First-principles data

At the WC level, the (110) surface of ZrPtGe in #216 (10.8-Å-thick slab) shows an ionization potential of 3.7 eV.
In the lab, ZnO (P63mc) shows an ionisation energy of 8 eV (approximate). At the PBEsol level, the (001) surface of rock-salt ZnO in Fm-3m (6.4 Å film) shows an ionization potential of 5.1 eV.
At the PBE level, the (110) surface of Ga2SbBi in #122 (4.5-Å-thick slab) shows an ionization potential of 4.6 eV.
According to PBEsol+D3(BJ), a two-dimensional (2D) nanosheet of ordered Cd0.5Zn0.5Cl2 in #12 (2 monolayers) has an ionization potential of 7.9 eV.
At the PBEsol level, the (11-20) surface of ilmenite MgTiO3 (7.6-Å-thick slab) shows an ionization potential of 6.9 eV.
According to SCAN, a sheet of InBr in Cmcm (3 layers) has an ionization potential of 4.7 eV.
At the LDA level, a two-dimensional (2D) nanosheet of WSeTe in #186 (3 monolayers) (remark: doubtful) shows an ionization potential of 3.6 eV.
As measured, Ge2SSe (alloy, Pnma) has an ionisation energy of 5.6 eV (XPS). At the PBEsol level, a sheet of Ge2SSe in P21/m (2 layers) shows an ionization potential of 4.7 eV.
At the HSE06@PBE level, the (11-20) surface of Cd2SSe in R3m (4.2 Å film) shows an ionization potential of 6.4 eV.
Measurements on BaSe (cubic, Fm-3m) find an ionisation energy of 4.7 eV (298 K, photoelectric threshold). According to SCAN, the (110) surface of NaCl-type BaSe (9.3-Å-thick slab) has an ionization potential of 4.1 eV.
According to PBE0@PBE, the (0001) surface of beta-Ge3N4 (4.6-Å-thick slab) has an ionization potential of 7.3 eV.
According to WC, the (100) surface of GaPO4 in #82 (7.4-Å-thick slab) has an ionization potential of 8.5 eV.